Task: estimate the r²SCAN result for YAl2GaN4 in Cmmm, #65.
Answer: calculated E_g^dir 2.658 eV

Q: What does HSE06@PBE give for K2P4S7 in C2/c, #15?
A: The calculated E_g^dir is 2.508 eV.

Task: estimate the revPBE+D3 result for InAl5P6 in P3m1, #156.
Answer: calculated E_g^dir 2.133 eV

Q: What does PBE+D3 give for Ga2CS in P3m1, #156 (+3% (0001) biaxial strain, out-of-plane dimension fixed)?
A: The calculated E_g^dir is 0.786 eV.

In the lab, LiTaO3 (R3c) at ambient pressure shows a smallest direct gap of 4.9 eV (298 K).
Task: estimate the HSE06@PBE result for paraelectric LiTaO3 (12 GPa).
Answer: calculated E_g^dir 5.376 eV

Q: What does r²SCAN0 give for ZrSiC2 in P3m1?
A: The calculated E_g^dir is 2.837 eV.

Q: What does HSE06@PBE give for Li8HfO6 in R-3, #148 ((0001) in-plane biaxial strain of -1%)?
A: The calculated E_g^dir is 7.339 eV.

Task: estimate the LDA result for Ba2ZrHfO6 in P4/mmm, #123 (10 GPa).
Answer: calculated E_g^dir 3.419 eV

Experimentally, InF3 (R-3c) at ambient pressure has a band gap of 8.2 eV.
Q: What does PBEsol give for InF3 in R-3c, #167 (5 GPa)?
A: The calculated E_g^dir is 4.197 eV.

Task: estimate the PBE0 result for SiSn in Pmma, #51.
Answer: calculated E_g^dir 0.203 eV

When BN (hexagonal (layered), P63/mmc) is measured, the smallest direct gap is 6.42 eV (film, 300 K, photocurrent excitation spectroscopy).
Task: estimate the GW (G₀W₀@PBE) result for BN in P-6m2, #187 (-1% uniaxial strain parallel to [11-20]).
Answer: calculated E_g^dir 5.946 eV

In experiments on unstrained CdS (sphalerite, F-43m), the band gap is 2.42 eV (298 K).
Task: estimate the HSE06@PBE result for CdS in P63mc, #186 (applied [11-20]–[1-100] shear of +3.6%).
Answer: calculated E_g^dir 1.857 eV

Experimentally, LiNbO3 (R3c) has a smallest direct gap of 3.8 eV (single crystal, optical absorption).
Task: estimate the PBE result for ferroelectric LiNbO3 in R3c, #161.
Answer: calculated E_g^dir 3.546 eV

Q: What does GW (G₀W₀@PBE) give for Na2LiF3 in P-3m1, #164 ((0001) in-plane biaxial strain of -1%)?
A: The calculated E_g^dir is 10.93 eV.

Q: What does PBE give for Sc3InN4 in R-3m, #166?
A: The calculated E_g^dir is 1.659 eV.

Q: What does HSEsol give for SrC2N2S2 in C2/c (-2.4% uniaxial strain along [010], other dimensions held)?
A: The calculated E_g^dir is 4.857 eV.

Task: estimate the LDA result for HfSSe in P3m1 (+2% biaxial strain in the (0001) plane, other dimensions held).
Answer: calculated E_g^dir 1.435 eV

Task: estimate the rev-vdW-DF2 result for Mo2S3Se in P21/m, #11 ((001) in-plane biaxial strain of +2.4%).
Answer: calculated E_g^dir 1.143 eV

Q: What does HSE06 give for ZrSn3S8 in R-3m?
A: The calculated E_g^dir is 1.606 eV.

When Ga3InN4 (alloy, P63mc) is measured, the band gap is 2.55 eV (film, 105 nm, 295 K, optical transmission).
Q: What does PBE0 give for Ga3InN4 in P-43m?
A: The calculated E_g^dir is 2.913 eV.

Task: estimate the rev-vdW-DF2 result for BaZnF4 in Cmc21.
Answer: calculated E_g^dir 4.638 eV

Q: What does HSE06@PBE give for InGaAl2P4 in P-42m, #111 (-3.6% uniaxial strain parallel to [001])?
A: The calculated E_g^dir is 2.260 eV.

Task: estimate the PBE result for Ta3VO10 in Pm, #6 ((001) in-plane biaxial strain of +2%).
Answer: calculated E_g^dir 1.503 eV

Q: What does HSE06@PBE give for an ultrathin sheet of In6Se5S (+2.4% in-plane biaxial strain)?
A: The calculated E_g^dir is 2.056 eV.

Experiment gives unstrained Cu2PbO2 (C2/c) a band gap of 1.7 eV (powder, optical measurement).
Q: What does PBEsol give for Cu2PbO2 in C2/c, #15 ((010) in-plane biaxial strain of -0.75%)?
A: The calculated E_g^dir is 0.778 eV.

Q: What does PBE0@PBE give for InAlSb2 in R3m (at 8 GPa)?
A: The calculated E_g^dir is 2.327 eV.

Q: What does HSE06@PBE give for an ultrathin sheet of WMoS4 (+1% uniaxial strain along the shortest lattice vector)?
A: The calculated E_g^dir is 2.351 eV.

When Y2O3 (Ia-3) is measured, the band gap is 5.6 eV (approximate).
Q: What does vdW-DF-cx give for monoclinic Y2O3?
A: The calculated E_g^dir is 4.221 eV.

Q: What does GW (G₀W₀@PBE) give for CsPbClI2 in Pmmm, #47?
A: The calculated E_g^dir is 3.572 eV.

Q: What does PW91 give for Cs4I3Br in Im-3m, #229?
A: The calculated E_g^dir is 3.776 eV.

Task: estimate the GW (G₀W₀@LDA) result for Pb2TeS in R-3m, #166.
Answer: calculated E_g^dir 0.802 eV

Task: estimate the HSE06 result for LaAgOS in P3m1, #156.
Answer: calculated E_g^dir 1.110 eV